Compound & Symmetry & System & Method & Remark & Volume [Å³ per atom] & measured \\
\hline
AsSeCl & R3m & - & PBEsol+D3(BJ) & - & 22.5 & - \\
Bi$_{2}$O$_{8}$SbV & I$\bar{4}$, tetragonal & at 10 GPa & HSE06 & - & 12.3 & - \\
TiVRhGa & F-43m & - & r2SCAN & - & 14.4 & - \\
ordered Sn$_{0.25}$Si$_{0.25}$Ge$_{0.5}$ & R3m, rhombohedral & -1.5% biaxial strain in the (0001) plane & rev-vdW-DF2 & - & 25.1 & - \\
K$_{2}$O$_{2}$Sr & P$\bar{3}$m1, trigonal & - & SevenNet-l3i5 (machine-learned potential) & doubtful: it relaxed to a cell whose proportions differ from the given one's by over 8% & 25.9 & - \\
ordered Cd$_{0.25}$Hg$_{0.25}$Zn$_{0.5}$S & R3m, rhombohedral & -1.5% uniaxial strain along [11-20] & Stillinger-Weber (force field) & - & 22.1 & - \\
InO$_{12}$Sc$_{7}$ & Pm, monoclinic & - & r2SCAN & - & 10.5 & - \\
V2MoO8 & Cmm2 & +1% biaxial strain in the (001) plane & CHGNet 0.3.0 (machine-learned potential) & - & 13.7 & unstrained V2MoO8 (Cmm2): volume 13.18 Å³/atom (diffraction) \\
GaIrSc & P$\bar{6}$m2, hexagonal & - & mBEEF & - & 16.5 & - \\
PdO2 & P63mc & - & PET-OMat-S+D3(BJ) (machine-learned potential) & - & 11.5 & - \\
GeSiC & Imm2 & -1.5% uniaxial strain along [100] & HSE06 & - & 14.0 & - \\
O$_{6}$Ti$_{2}$Zr & Cm, monoclinic & - & r2SCAN & - & 11.6 & - \\